r²SCAN run on BaSrTi₂O₆ [P6₃/mmc, no. 194] finished: volume = 13.1 Å³/atom
r2SCAN+rVV10 run on tetragonal KN₃ finished: volume = 15.8 Å³/atom [measured: volume 16.62 Å³/atom (diffraction)]
rev-vdW-DF2 run on NbI₂Cl₃ [Pmmn, no. 59] finished: volume = 36.5 Å³/atom
r²SCAN run on CaMg₄Sn₂Ge [P4/mmm, no. 123] finished: volume = 24.8 Å³/atom
PBEsol run on Sr₂CuZnSi₂ [P6̄m2, no. 187] finished: volume = 22.6 Å³/atom
r2SCAN+rVV10 run on Cu₂MgSiTe₄ [I4̄2m, no. 121] finished: volume = 27.4 Å³/atom
r2SCAN+rVV10 run on KNa5H5F [C2/m] finished: volume = 14.7 Å³/atom
r²SCAN run on Bi2CdS4 [C2/m] finished: volume = 25.1 Å³/atom
HSE06 run on NaMoO₃F [Pc, no. 7] finished: volume = 13.4 Å³/atom
r2SCAN+rVV10 run on BaPbF₆ [P1, no. 1] finished: volume = 15.0 Å³/atom [measured: BaPbF6 (R-3m): volume 15.08 Å³/atom (diffraction)]
r²SCAN run on CaNbO₃(OH) [Pc, no. 7] finished: volume = 11.4 Å³/atom
r²SCAN run on NaLiAl [Imma, no. 74] finished: volume = 22.0 Å³/atom
r2SCAN+rVV10 run on KAsBr6 [R-3] finished: volume = 29.8 Å³/atom
PBEsol run on LuZr₃S₆ [C2/m, no. 12] finished: volume = 20.2 Å³/atom
optB86b-vdW run on laitakarite (Bi4Se3) [R-3m] finished: volume = 30.5 Å³/atom [measured: volume 30.08 Å³/atom (diffraction)]
PBE run on ZnPdCl₅ [I4̄, no. 82] finished: volume = 22.9 Å³/atom
r2SCAN+rVV10 run on scacchite (MnCl2) [R-3m] finished: volume = 22.5 Å³/atom
r2SCAN+rVV10 run on AgReO4 [Pnma] finished: volume = 14.5 Å³/atom [measured: AgReO4 (I41/a): volume 14.18 Å³/atom (297 K, diffraction)]
r²SCAN run on Cr₂Be₃B [P6₃/mmc, no. 194] finished: volume = 8.2 Å³/atom
r²SCAN run on MoPt2-type VPt₂ finished: volume = 14.6 Å³/atom [measured: volume 14.39 Å³/atom (diffraction)]
PBEsol run on ScMoSi [P4/nmm] finished: volume = 16.8 Å³/atom
r²SCAN run on KInO₂ [P6₃/mmc, no. 194] finished: volume = 14.5 Å³/atom
r²SCAN run on MgB₂H₆ [R3̄, no. 148] finished: volume = 8.6 Å³/atom
r2SCAN+D3 run on Mg₂OsH₆ [Fm3̄m, no. 225] finished: volume = 8.0 Å³/atom
r2SCAN+rVV10 run on Ra₂ZrSe₄ [Pnma, no. 62] finished: volume = 34.3 Å³/atom
r²SCAN run on Na₂(NO₂)(NO₃) [P1, no. 1] finished: volume = 12.8 Å³/atom
r²SCAN run on Cu16Si11O24 [P-4] finished: volume = 13.8 Å³/atom
r²SCAN run on Zr₂VO₅(PO₄) [C2/m, no. 12] finished: volume = 14.0 Å³/atom
r²SCAN run on Sr₂ZrO₃ [Immm, no. 71] finished: volume = 16.9 Å³/atom
rev-vdW-DF2 run on Cu₂MoTe₄ [I4̄2m, no. 121] finished: volume = 27.4 Å³/atom
r2SCAN+D3 run on Y(NH₂)₃ [R3c, no. 161] finished: volume = 9.3 Å³/atom
HSE06 run on RbTeO₃ [Fm3̄m, no. 225] finished: volume = 13.9 Å³/atom